Simulation summary

We ran DFT-r2SCAN on CsPbBrCl2 perovskite (No. 123) (+1.5% uniaxial strain along [001]) and found that its me* is 0.23 m0. We ran DFT-PBE on Mg2SnGeN4 (Pc) (+1.5% biaxial strain in the (100) plane, other dimensions held) and found that its me* is 0.18 m0. We ran DFT-r2SCAN on YLuTa2O8 (No. 5) (+1% uniaxial strain along [010]) (remark: doubtful) and found that its me* is 1.44 m0. We ran DFT-r2SCAN on hexagonal gallium(III) nitride and found that its me* is 0.18 m0. Experimentally, it has an electron mass of 0.22 m_e (300 K, experimental literature value). We ran DFT-PBE on Cs2SeBr3I3 (No. 160) (remark: doubtful) and found that its me* is 0.32 m0. We ran PBE+D3(BJ) on Mo2SSe3 (P-6m2) (+0.75% biaxial strain in the (0001) plane) and found that its me* is 0.71 m0. When Ge5S2SeTe2 (No. 107) is calculated with DFT-PBE, the me* is 0.20 m0. We ran PW91 on LiNbCl6 (lithium hexachloroniobate) (No. 148) and found that its me* is 1.88 m0. We ran DFT-PBEsol on Cd2SSe (No. 156) and found that its me* is 0.08 m0. We ran DFT-PBE on Ga2PI (No. 160) and found that its me* is 0.31 m0. We ran r²SCAN+D4 on Na2SiO3 (disodium metasilicate) (No. 36) (+2% biaxial strain in the (010) plane, other dimensions held) and found that its me* is 0.47 m0. When SrHfTa2O8 (Cm) (+1.5% biaxial strain in the (001) plane) is calculated with DFT-PBE, the me* is 1.20 m0.